{"compound": "KAu2Br3", "space_group": "Cmcm", "method": "LDA", "remark": "doubtful: it includes the strain energy of another functional's geometry", "E_form [eV per atom]": -0.61}
{"compound": "Ni₇Pd", "space_group": "Pmmm", "system": "(001) biaxial strain, ε = +1.5%", "method": "PBE", "net spin moment [μB per atom]": 0.60}
{"compound": "PtSe₂", "system": "freestanding sheet", "method": "PBEsol+SOC", "calculated lowest direct band-gap energy E_dir [eV]": 1.402}
{"compound": "TiGe₂O₆", "space_group": "C2", "system": "(010) biaxial strain, ε = -2%", "method": "PBE", "strain energy per atom [meV atom⁻¹]": 3.051, "average in-plane stress (tensile positive) [GPa]": -1.244}
{"compound": "NbSnS2", "space_group": "P63/mmc", "measured": "volume 20.78 Å³/atom (diffraction)", "method": "PET-OMAD-S (machine-learned potential)", "atomic volume [Å^3/atom]": 20.4}
{"compound": "ordered Cd₀.₅Hg₀.₅Se", "space_group": "P4̄m2", "system": "(001) biaxial strain, ε = -0.5%", "method": "PBEsol", "lattice constant a [Å]": 4.311, "c [Å]": 6.148, "density [g/cm3]": 6.845, "nearest-neighbor distance averaged over all atoms [Å]": 2.642, "shortest Cd–neighbor distance in the first coordination shell [Å]": 2.637, "distance from Cd to its farthest first-shell neighbor [Å]": 2.637}
{"compound": "ordered ZnS₀.₅Se₀.₂₅Te₀.₂₅", "space_group": "P3m1", "system": "P3m1 ordered phase, 10% dissimilar pairs", "method": "PBEsol", "density [g/cm3]": 5.012, "nearest-neighbor distance averaged over all atoms [Å]": 2.391, "lattice constant a [Å]": 3.957, "c [Å]": 26.00}
{"compound": "HfSSe", "space_group": "P3m1", "system": "uniaxial [0001] strain of -3%", "method": "PBE+D3(BJ)", "calculated lowest direct band-gap energy E_dir [eV]": 1.463}
{"compound": "B₅AlSb₆", "space_group": "P3m1", "method": "PBEsol", "density [g/cm3]": 5.802, "nearest-neighbor distance averaged over all atoms [Å]": 2.291, "lattice constant a [Å]": 3.759, "c [Å]": 18.98, "mean bond length between the B site and its 4 nearest neighbours [Å]": 2.285}
{"compound": "antifluorite Mg₂C", "system": "uniaxial [001] strain of -3.6%", "method": "PBE0@PBE", "calculated lowest direct band-gap energy E_dir [eV]": 3.033}
{"compound": "VTiO₃", "space_group": "R3c", "method": "r2SCAN", "remark": "not the ground state; doubtful: it includes the strain energy of another functional's geometry", "E_form [eV per atom]": -2.89}
{"compound": "TaSbO₅", "space_group": "C2/m", "method": "PBE+U", "remark": "doubtful", "hole eff. mass (directional harmonic avg.) [m₀]": 2.248}
{"compound": "InAl₂As₂Bi", "space_group": "P3m1", "method": "r2SCAN", "E_form [eV per atom]": -0.28}
{"compound": "MgHg3S4", "space_group": "Pm", "method": "LAK", "remark": "doubtful: it includes the strain energy of another functional's geometry", "E_form [eV per atom]": -0.46}
{"compound": "NbW₂GeSi₅", "space_group": "I4mm", "method": "PET-MAD-S 1.6 (machine-learned potential)", "G_VRH [GPa]": 157.6, "Young's modulus E in the Hill approximation [GPa]": 367.2, "C11 [GPa]": 322.1, "C12 [GPa]": 105.0, "C13 [GPa]": 90.63, "C33 [GPa]": 438.6}
{"compound": "ordered ZnS₀.₂₅Se₀.₇₅", "space_group": "Pm", "method": "PBEsol", "remark": "doubtful: it relaxed to a cell whose proportions differ from the given one's by over 8%", "relative energy vs. the Cm ordering with 42% heteroatomic pairs [meV atom⁻¹]": 2.030}
{"compound": "ordered Ge₀.₂Si₀.₈C", "space_group": "R3m", "method": "SevenNet-l3i5 (machine-learned potential)", "lowest zone-centre optic mode frequency (negative when imaginary) [1/cm]": 116.2}
{"compound": "FePd", "space_group": "R3̄m", "method": "MACE-MPA-0 (machine-learned potential)", "G_VRH [GPa]": 64.11, "Young's modulus E in the Hill approximation [GPa]": 170.1, "C11 [GPa]": 271.0, "C12 [GPa]": 120.7, "C13 [GPa]": 91.55, "C33 [GPa]": 323.3}
{"compound": "MoNbSnSe₆", "space_group": "P3m1", "system": "under 4 GPa pressure", "method": "rev-vdW-DF2", "atomic volume [Å^3/atom]": 20.9}
{"compound": "WSSe", "space_group": "Cm", "system": "(100) biaxial strain, ε = +1.6%", "measured": "WSSe (alloy, P63/mmc): optical gap 1.77 eV (1 layer, micro-photoluminescence peak)", "method": "GFN1-xTB (tight binding)", "calculated lowest direct band-gap energy E_dir [eV]": 1.804}
{"compound": "ordered BiSbSe₁.₅Te₁.₅", "space_group": "C2/m", "method": "PBEsol", "calculated bandgap energy [eV]": 0.00}
{"compound": "ordered Sn₀.₅Ge₀.₅Se", "space_group": "R3̄m", "system": "(112̄0) biaxial strain, ε = -3%", "method": "PBE", "strain energy per atom [meV atom⁻¹]": 17.04, "average in-plane stress (tensile positive) [GPa]": -3.682}
{"compound": "Mn3Fe3Ga2", "space_group": "Amm2", "method": "LDA", "DOS within ~0.2 eV of E_F [states/eV per atom]": 1.082, "spin polarization around the Fermi energy [%]": 32.84, "max. atomic spin moment m_s [Bohr magnetons]": 1.659}
{"compound": "In3N2As", "space_group": "Imm2", "system": "-2% biaxial strain in the (001) plane", "method": "PBEsol", "atomic volume [Å^3/atom]": 18.7}
{"compound": "Mg6S2Se3Te", "space_group": "P3m1", "method": "r2SCAN", "E_form [eV per atom]": -1.43}
{"compound": "zinc-blende SiGe", "space_group": "F-43m", "method": "PBEsol", "B_0 [GPa]": 81}
{"compound": "ordered Si₀.₅Ge₀.₅S₂", "space_group": "P2₁", "method": "MACE-MPA-0 (machine-learned potential)", "remark": "without LO-TO splitting", "highest-frequency Γ mode without LO–TO splitting [1/cm]": 455}
{"compound": "MgZn2O3", "space_group": "Imm2", "system": "+1% biaxial strain in the (001) plane", "method": "rigid-ion Morse (force field)", "atomic volume [Å^3/atom]": 11.8}
{"compound": "Al₅CuMoW", "space_group": "P4/mmm", "method": "PBE", "remark": "without LO-TO splitting", "highest-frequency Γ mode without LO–TO splitting [1/cm]": 384}
{"compound": "ZnSiN₂", "space_group": "P6̄m2", "method": "LDA", "DOS within ~0.2 eV of E_F [states/eV per atom]": 0.274, "Fermi velocity averaged over the Fermi surface [10⁵ m/s]": 5.085}
{"compound": "Li2TaNbO6", "space_group": "R-3", "method": "LDA", "calculated lowest direct band-gap energy E_dir [eV]": 3.039}
{"compound": "ordered ZnS₀.₂Se₀.₄Te₀.₄", "space_group": "Imm2", "system": "uniaxial [100] strain of -1.6%", "method": "CHGNet 0.3.0 (machine-learned potential)", "atomic volume [Å^3/atom]": 25.1}